Calculated properties

Within MACE-MPA-0 (machine-learned potential), corundum V2O3 [R-3c] (remark: doubtful: it relaxed to a cell whose proportions differ from the given one's by over 8%) is found to have a mean atomic volume of 11 A^3/atom. When it is measured, the volume is 9.91 Å³/atom (diffraction).